Simulation summary

r2SCAN+D3(BJ) run on HfGe5N8 (space group I-4) finished: electron band mass = 0.24 m₀
r2SCAN+D3(BJ) run on Bi2ScAlO6 (space group R3), -0.75% equibiaxial strain in (0001) finished: E_strain = 1.543 meV/atom, mean in-plane stress (negative in compression) = -2.687 GPa
DFT-HSE06 run on LuInV2O8 (space group I-4) finished: calculated bandgap energy = 3.58 eV
DFT (LDA) run on pyrite-type SiN2, uniaxially strained by +2% along [111] (remark: without LO-TO splitting) finished: highest-frequency Γ mode without LO–TO splitting = 1034 cm-1
DFT-HSE06 run on Fr2Tl2IBr3 (space group Pm) finished: ΔE_f = -1.37 eV per atom
PET-MAD-S 1.6+D3(BJ) (machine-learned potential) run on ordered K0.75Rb0.25F (space group Cmmm) finished: bulk modulus = 36 GPa
MS-PBEl run on GaAlSe3 (space group R3c), on the lattice of GaAlS3 finished: calculated bandgap energy = 1.25 eV
DFT-PBEsol run on Ag2GaAl2 (space group P-3m1) finished: (ρλ)_c = 12.69 10⁻¹⁶ Ω m²
MACE-MPA-0 (machine-learned potential) run on zinc tin phosphide (space group P-4m2) finished: mean atomic volume = 23.4 Å3/atom
DFT-r2SCAN run on Nb3In (space group Pm-3n) finished: lattice parameter a = 5.309 Å, ρ = 8.733 g/cc, average nearest-neighbour interatomic distance = 2.733 Å, average distance from In to its 12 nearest neighbors = 2.968 Å; vs experimental value: a = 5.303 Å (experimental column of Table I)
DFT-PBEsol run on TiSi2C3 (space group P3m1) finished: mean atomic volume = 11.2 Å3/atom
LDA+U run on zinc chromate (space group P2/c) finished: electron band mass = 1.04 m₀